{"formula": "Cd1 Cl1 O2 Sb1 (110) surface", "sg": "P2_1/m", "case": "9.9 Å film", "xc": "LDA", "remark": "doubtful: it includes the strain energy of another functional's geometry", "surface energy γ [J/m2]": 0.6}
{"formula": "CoNi4Cu3", "sg": "P2/m", "case": "neutral Ni vacancy (next to 4 Co, 2 Cu and 6 Ni), 32-atom cell, from the pure elements", "xc": "PBEsol", "formation enthalpy [eV]": 1.9}
{"formula": "Au1 Pd1 Sb2 (10-10) surface", "sg": "P-3m1", "case": "11.1 Å film", "xc": "HSE06", "remark": "doubtful: it includes the strain energy of another functional's geometry", "surface energy γ [J/m2]": 0.5}
{"formula": "Bi2 Ni1 O6 Pt1", "sg": "R3", "case": "neutral H interstitial, 30-atom cell", "xc": "HSE06", "greatest distance moved by any host atom [Å]": 0.796}
{"formula": "La1 Ni2 Sc1 Sn2", "sg": "C2/m", "case": "neutral Ni vacancy, 24-atom cell, from the pure elements", "xc": "SevenNet-l3i5 (machine-learned potential)", "formation enthalpy [eV]": 0.9}
{"formula": "Mg2 Pd1 Y1", "sg": "Cmcm", "case": "Cu-on-Pd substitution, 1 in 6", "xc": "LDA", "remark": "doubtful: it includes the strain energy of another functional's geometry", "substitution energy [eV]": 1.6}
{"formula": "WMo", "sg": "R3", "xc": "r2SCAN", "lattice constant a [Å]": 7.130, "unit-cell edge length c [Å]": 8.729}
{"formula": "Cu1 Hf1 K1 S3", "sg": "Cmcm", "xc": "MS-PBEl", "calculated VBM–CBM gap [eV]": 0.9, "experiment": "band gap = 1.7 eV (powder, diffuse reflectance)"}
{"formula": "Br1 Ca2 Fe1 O3", "sg": "P4/nmm", "xc": "HSE06+D3(BJ)", "remark": "not the ground state", "maximum site-projected spin moment [Bohr magnetons]": 4.027}
{"formula": "quadruple perovskite LuFe4Cu3O12", "xc": "r2SCAN+rVV10", "remark": "doubtful", "N(E) within ~0.4 eV of EF [states/eV per atom]": 0.219, "spin polarization around the Fermi energy [%]": 23.65, "maximum site-projected spin moment [Bohr magnetons]": 3.455}
{"formula": "Al3 O12 Sc3 W1", "sg": "R3", "xc": "evGW0@r2SCAN", "calculated largest eigenvalue gap in the neighborhood of the Fermi level [eV]": 5.562, "calculated ε(lowest unoccupied) − ε(highest occupied) [eV]": 5.562}
{"formula": "Co1 Pd2 (001) surface", "sg": "Immm", "case": "16.2 Å film", "xc": "PBEsol", "net spin moment [μB per atom]": 0.9}
{"formula": "Hg7 Mg2 S6 Se4 Zn1", "sg": "C2", "xc": "r2SCAN", "mh* (harmonic average over directions) [m_0]": 0.175, "enthalpy of mixing ΔH_mix from the I-4m2 end members MgZn4S3Se2 and MgHg4S3Se2 [meV per atom]": -0.056}
{"formula": "H4 N2 Sr1 (001) surface", "sg": "I4_1/amd", "case": "13.6 Å film", "xc": "SCAN", "valence band maximum below the vacuum level [eV]": 4.1}
{"formula": "Ge1 Ni2 Si3 Ti1 V1", "sg": "C2/m", "xc": "PBEsol", "calculated VBM–CBM gap [eV]": 0.0}
{"formula": "Ag3 Na1 S4 Zr1", "sg": "P-43m", "xc": "GAM", "highest Γ-point phonon frequency of the simulation cell [cm^-1]": 338.9, "Poisson's ratio νH in the Hill approximation": 0.303, "longitudinal sound velocity vl (polycrystalline) [km/s]": 3.150, "isotropic aggregate VS [km/s]": 1.674, "Debye temperature derived from elastic moduli [K]": 184.5}
{"formula": "Be1 Mg1 Te3 Zn1 (11-20) surface", "sg": "P3m1", "case": "10.6 Å film", "xc": "r2SCAN+D3(BJ)", "remark": "doubtful: it includes the strain energy of another functional's geometry", "surface energy γ [J/m2]": 0.4}
{"formula": "Sr4ZnIn", "sg": "P4/mmm", "xc": "PBEsol", "N(E) within ~0.4 eV of EF [states/eV per atom]": 0.795}
{"formula": "Ga2 In5 Se2 Te5", "sg": "P1", "case": "neutral Se vacancy (next to 6 In), 42-atom cell", "xc": "LDA", "N(E) within ~0.4 eV of EF [states/eV per atom]": 0.377}
{"formula": "Ba2 F6 Ni1", "case": "film, in (0001) orientation,, about 9 Å thick (on the ordered crystal's own axes), with Pb for the outermost Ba", "xc": "rVV10", "maximum site-projected spin moment [Bohr magnetons]": 1.652}
{"formula": "Mg1 Ru2 Sn2 (100) surface", "sg": "P4/mbm", "case": "7.4 Å film", "xc": "HSE06", "remark": "doubtful: it includes the strain energy of another functional's geometry", "surface energy γ [J/m2]": 1.9}
{"formula": "M'-type DyTaO4 (010) surface", "case": "5.4 Å film", "xc": "EV93", "remark": "not the ground state", "E_vac − E_CBM [eV]": 5.2}
{"formula": "Nb6WAl", "sg": "Pm-3", "case": "Cd substituting for Al, 1 in 4", "xc": "OFR2", "N(E) within ~0.4 eV of EF [states/eV per atom]": 0.855}
{"formula": "Ag1 Ca4 Pd3 Zn2", "sg": "C2", "xc": "PET-OMat-S (machine-learned potential)", "formation energy [eV per atom]": -0.6}